DFT results

- TiMoFe2 in P4/mmm: EAM (force field) shear modulus (Hill average) 75.59 GPa, Young's modulus (Hill average) 196.9 GPa, elastic constant C11 240.7 GPa, elastic constant C12 134.9 GPa, elastic constant C13 130.7 GPa, elastic constant C33 222.3 GPa
- gallium monophosphide: PBEsol+D3 shear modulus (Hill average) 50.14 GPa, Young's modulus (Hill average) 126.9 GPa, elastic constant C11 135.8 GPa, elastic constant C12 67.32 GPa, elastic constant C44 64.75 GPa, Poisson's ratio (Hill average) 0.265; vs experimental value: shear modulus 56.5 GPa, Young's modulus 140 GPa, C11 141 GPa, C12 62.5 GPa (cubic, single crystal), C44 70.33 GPa (single crystal, 300 K), Poisson's ratio 0.31 (single crystal)
- Zn6SeTe5 in C2: Stillinger-Weber (force field) shear modulus (Hill average) 23.66 GPa, Young's modulus (Hill average) 62.71 GPa, Poisson's ratio (Hill average) 0.325, longitudinal speed of sound in a polycrystal 4.034 km/s, transverse speed of sound in a polycrystal 2.054 km/s, elastic Debye temperature 227.4 K
- Ga4Sb3As in P-43m: DFT (PBEsol) shear modulus (Hill average) 32.42 GPa, Young's modulus (Hill average) 81.58 GPa, energy of mixing from GaSb and GaAs in the F-43m structure 19.55 meV/atom, Poisson's ratio (Hill average) 0.258, Vickers hardness (empirical estimate) 4.895 GPa, longitudinal speed of sound in a polycrystal 4.252 km/s
- yttrium indate in R32: DFT (PBEsol) shear modulus (Hill average) 59.69 GPa, Young's modulus (Hill average) 158.9 GPa, elastic constant C11 261.0 GPa, elastic constant C12 137.4 GPa, elastic constant C13 111.0 GPa, elastic constant C33 194.2 GPa
- CoCu3 in Pm-3m: MEAM (force field) shear modulus (Hill average) 64.29 GPa, Young's modulus (Hill average) 169.1 GPa, highest zone-centre vibration of the computed cell 223.0 cm⁻¹, energy of mixing from Cu and Co in the Fm-3m structure 128.9 meV/atom, Poisson's ratio (Hill average) 0.315, longitudinal speed of sound in a polycrystal 5.204 km/s
- Cs2PtI6 in Fm-3m: BLYP shear modulus (Hill average) 4.85 GPa, Young's modulus (Hill average) 12.72 GPa, elastic constant C11 16.00 GPa, elastic constant C12 9.00 GPa, elastic constant C44 6.03 GPa, Poisson's ratio (Hill average) 0.313
- Sc2AlRu in P4/mmm: PET-OMat-S (machine-learned potential) shear modulus (Hill average) 53.22 GPa, Young's modulus (Hill average) 136.6 GPa, Poisson's ratio (Hill average) 0.283, longitudinal speed of sound in a polycrystal 5.891 km/s, transverse speed of sound in a polycrystal 3.240 km/s, elastic Debye temperature 411.4 K
- ScInAlGaO6 in Cm: SevenNet-l3i5 (machine-learned potential) shear modulus (Hill average) 62.97 GPa, Young's modulus (Hill average) 164.2 GPa, highest zone-centre vibration of the computed cell 720.1 cm⁻¹, energy of mixing from In2AlGaO6 and Sc2AlGaO6 in the Cm structure 6.457 meV/atom, Poisson's ratio (Hill average) 0.303, longitudinal speed of sound in a polycrystal 6.814 km/s
- TiWAl6 in C2/m: EAM (force field) (remark: doubtful: it relaxed to a cell whose proportions differ from the given one's by over 8%) shear modulus (Hill average) 25.56 GPa, Young's modulus (Hill average) 69.42 GPa
- In3AlGa2N6 in Cm: PET-OMat-S (machine-learned potential) shear modulus (Hill average) 77.08 GPa, Young's modulus (Hill average) 195.8 GPa, highest zone-centre vibration of the computed cell 681.6 cm⁻¹, energy of mixing from InGaN2 and InAlN2 in the Cm structure -1.151 meV/atom, Poisson's ratio (Hill average) 0.271, Vickers hardness (empirical estimate) 11.64 GPa
- cadmium(II) telluride: PET-MAD-S 1.6 (machine-learned potential) shear modulus (Hill average) 8.48 GPa, Young's modulus (Hill average) 23.62 GPa, elastic constant C11 42.23 GPa, elastic constant C12 33.87 GPa, elastic constant C44 13.56 GPa, Poisson's ratio (Hill average) 0.393; vs experimental value: shear modulus 14 GPa (polycrystal, 298 K), Young's modulus 37 GPa (zincblende), C11 53.8 GPa (single crystal, 300 K), C12 36.8 GPa (298 K), C44 19.94 GPa (zincblende, 298 K), Poisson's ratio 0.41 (zincblende)
- AlIn3N4 in P-43m: DFT-LDA shear modulus (Hill average) 68.05 GPa, Young's modulus (Hill average) 178.5 GPa, elastic constant C11 210.1 GPa, elastic constant C12 132.1 GPa, elastic constant C44 98.80 GPa, Poisson's ratio (Hill average) 0.312
- Al4InP3Sb2 in Cm: PET-MAD-S 1.6 (machine-learned potential) shear modulus (Hill average) 34.40 GPa, Young's modulus (Hill average) 87.30 GPa, highest zone-centre vibration of the computed cell 412.5 cm⁻¹, energy of mixing from In5P3Sb2 and Al5P3Sb2 in the Cm structure 14.78 meV/atom, Poisson's ratio (Hill average) 0.269, Vickers hardness (empirical estimate) 5.194 GPa
- Pt12Pd2Au in C2/m: SevenNet-l3i5 (machine-learned potential) shear modulus (Hill average) 57.16 GPa, Young's modulus (Hill average) 158.4 GPa, highest zone-centre vibration of the computed cell 179.3 cm⁻¹, energy of mixing from Pt4Pd and Pt4Au in the R-3m structure -13.51 meV/atom
- SiGe7 in P-43m: PET-OMAD-S (machine-learned potential) shear modulus (Hill average) 40.80 GPa, Young's modulus (Hill average) 101.8 GPa, energy of mixing from Si and Ge in the Fd-3m structure 5.315 meV/atom, Poisson's ratio (Hill average) 0.247, Vickers hardness (empirical estimate) 6.160 GPa, longitudinal speed of sound in a polycrystal 4.942 km/s